Highest zone-center phonon (calculated without LO-TO splitting), by material and method

α-Li2IrO3 (C2/m)
- calculated, PBE+D3: 618 cm⁻¹
- calculated, HSE: 626 cm⁻¹
- calculated, DFT-LDA: 636 cm⁻¹
- calculated, GGA-PBE: 651 cm⁻¹
- calculated, r²SCAN: 625 cm⁻¹
- calculated, r²SCAN+D4: 631 cm⁻¹
- calculated, GGA-PBEsol: 617 cm⁻¹
- calculated, r²SCAN, harmonic: 633 cm⁻¹
- expt.: 640 cm⁻¹ (powder, micro-Raman)

vacancy-ordered double perovskite Cs2PdBr6
- calculated, PET-OMAD-S (machine-learned potential): 256.6 cm⁻¹
- calculated, PET-MAD-S 1.6+D3(BJ) (machine-learned potential): 252.2 cm⁻¹
- calculated, r²SCAN: 244.9 cm⁻¹
- calculated, GGA-PBEsol: 255.5 cm⁻¹
- expt.: 255 cm⁻¹ (powder, far-infrared ATR peak)

HgWO4 (C2/c)
- calculated, r²SCAN+D4: 939 cm⁻¹
- calculated, r²SCAN: 939 cm⁻¹
- calculated, HSE: 977 cm⁻¹
- calculated, r²SCANh: 960 cm⁻¹
- expt.: 924 cm⁻¹ (powder, Raman scattering at ambient pressure)

huntite-type YGa3(BO3)4 (R32)
- calculated, r²SCAN: 1325 cm⁻¹
- calculated, r²SCANh: 1342 cm⁻¹
- expt.: 1330 cm⁻¹ (powder, IR absorption in KBr)

alpha-cristobalite SiO2 (P43212)
- calculated, DFT-LDA: 1188 cm⁻¹
- calculated, GGA-PBEsol: 1184 cm⁻¹
- calculated, GGA-PBE: 1173 cm⁻¹
- calculated, PET-OMAD-S (machine-learned potential): 1166 cm⁻¹
- expt.: 1196 cm⁻¹ (powder, infrared spectroscopy)

Tl2TeS3 (Pnma)
- calculated, r²SCAN+rVV10: 346 cm⁻¹
- expt.: 342 cm⁻¹ (far-infrared spectroscopy)

zircon-type LuVO4 (I41/amd)
- calculated, PBE0: 947 cm⁻¹
- calculated, PET-MAD, harmonic, on a structure that the potential relaxed and DFT didn't: 886 cm⁻¹
- calculated, r²SCAN, harmonic: 922 cm⁻¹
- calculated, PBEsol, harmonic, on the crystal relaxed again in that: 906 cm⁻¹
- calculated, GGA-PBEsol: 905.6 cm⁻¹
- calculated, r²SCAN+D4: 928 cm⁻¹
- calculated, r²SCANh: 942 cm⁻¹
- calculated, DFT-LDA: 929 cm⁻¹
- expt.: 899 cm⁻¹ (Raman)

strontianite (SrCO3) (Pnma)
- calculated, r²SCAN: 1558 cm⁻¹
- calculated, GGA-PBEsol: 1541 cm⁻¹
- expt.: 1546 cm⁻¹ (298 K, Raman spectroscopy)

Rb3CrO8 (I-42m)
- calculated, SevenNet-0+D3(BJ) (machine-learned potential): 893.8 cm⁻¹
- expt.: 916 cm⁻¹ (powder, room-temperature Raman)

beta-WP2
- calculated, r²SCAN: 545.1 cm⁻¹
- calculated, PET-OMAD-S (machine-learned potential): 520.3 cm⁻¹
- calculated, GGA-PBEsol: 538.1 cm⁻¹
- calculated, MACE-MPA-0 (machine-learned potential): 432.4 cm⁻¹
- expt.: 550 cm⁻¹ (single crystal, Raman scattering)

alpha-nitrogen (N)
- calculated, DFT-LDA: 2401 cm⁻¹
- calculated, rVV10: 2320 cm⁻¹
- calculated, vdW-DF3-opt1: 2332 cm⁻¹
- calculated, SevenNet-0+D3(BJ) (machine-learned potential): 2424 cm⁻¹
- calculated, HSE06+D3: 2557 cm⁻¹
- calculated, r²SCAN+rVV10: 2414 cm⁻¹
- calculated, PBEsol+D3(BJ): 2356 cm⁻¹
- calculated, MACE-MPA-0+D3(BJ) (machine-learned potential): 2418 cm⁻¹
- expt.: 2328 cm⁻¹ (Raman)

Mg2Si (Fm-3m)
- calculated, GGA-PBE: 272.8 cm⁻¹
- calculated, DFT-LDA: 288.1 cm⁻¹
- calculated, HSE: 282.3 cm⁻¹
- calculated, PBE0: 283 cm⁻¹
- calculated, BLYP: 250 cm⁻¹
- calculated, HSE06+D3: 308 cm⁻¹
- calculated, GGA-PBEsol: 281.9 cm⁻¹
- calculated, r²SCAN: 286.2 cm⁻¹
- expt.: 267 cm⁻¹ (at 300 K)
- expt.: 266.9 cm⁻¹ (300 K, infrared-active TO mode)